Hf₂TiC₃ (P3̄m1)
functional: r2SCAN
formation energy: -1.02 eV/atom

In2TeS4 (I4/m)
functional: r2SCAN+rVV10
density-of-states mass of the electrons: 0.79 mₑ
density-of-states mass of the holes: 6.48 mₑ
electrons' least distance to the next band, among the states near their edge: 0.93 eV
electron mass in the lightest direction: 0.31 mₑ
electron mass in the heaviest direction: 0.33 mₑ
distance from the electrons' edge to the other spin's: 0.00 eV

Ru₂OCl₆ (C2/m)
functional: HSE06+D3
volume: 20.8 Å³/atom

(101̄0) IrSn₄ surface (P3₁21)
functional: r2SCAN
surface energy: 0.84 J/m2

Y₄ZrRuRhN (Cc)
functional: r2SCAN
resistivity at 300 K of a square wire 8 nm wide in r2SCAN, with any correction for spin-orbit coupling: 160.2 μΩ cm
Drude lifetime of the electrons at 300 K in r2SCAN, with any correction for spin-orbit coupling: 8.3 fs
phonon-limited resistivity at 77 K by Ziman's formula in r2SCAN, with any correction for spin-orbit coupling: 30.63 μΩ cm
plasma energy in r2SCAN, with any correction for spin-orbit coupling: 1.85 eV
rise of the phonon-limited resistivity with temperature at 300 K in r2SCAN, with any correction for spin-orbit coupling: 0.357 % per K
ratio of the highest to the lowest resistivity by direction in r2SCAN, with any correction for spin-orbit coupling: 2.37

ordered BeGe₀.₅Si₀.₅N₂ (I4̄), temperature: 300
functional: r2SCAN
lattice thermal conductivity along c at 300 K by the Boltzmann equation in r2SCAN: 110.43 W/(m K)
rise in the lattice thermal conductivity in r2SCAN at 300 K with one isotope of each element: 16.4 %

HfZn5 (F-43m)
functional: r2SCAN
volume: 15.5 Å³/atom

LiGa₂TaN₄ (Pc)
functional: r2SCAN
net magnetic moment: 0.00 μB/atom

Y₂NCl₂ (P3̄m1)
functional: r2SCAN+D4
density: 4.23 g/cm³
energy above competing phases: -24 meV/atom
states at Fermi level: 0.25 per eV per atom

InTe (P6₃/mmc)
functional: r2SCAN+rVV10
formation energy: -0.44 eV/atom
observed: InTe (I4/mcm): formation enthalpy = -71.2 kJ/mol (298.15 K, direct synthesis in a calorimetric bomb)

Mg₅HgSi (P4/mmm)
functional: r2SCAN
formation energy: -0.12 eV/atom

FeRh₃O₆ (R3), gap: G0W0, wavelength: 365, period: 100, width: 30, height: 150
functional: Meep, on r2SCAN+U with the gap of VASP's G0W0@r2SCAN
wire-grid extinction ratio at 365 nm: 25.6 dB
wire-grid transmittance at 365 nm: 66 %

LuHf2Be2Ge2 (Immm)
functional: r2SCAN
formation energy: -0.63 eV/atom

KCu2Se2 (I4/mmm)
functional: r2SCAN+rVV10, from the optical spectrum
plasma energy of the free electrons: 2.68 eV

Cd₂B₉N₉ (P2/m), wavelength: 633, thickness: 10
functional: r2SCAN
contrast of the reflectance between polarisations at 633 nm: 60 points

rock-salt SnAs (Fm-3m)
functional: r2SCAN+rVV10, from the optical spectrum
plasma energy of the free electrons: 8.88 eV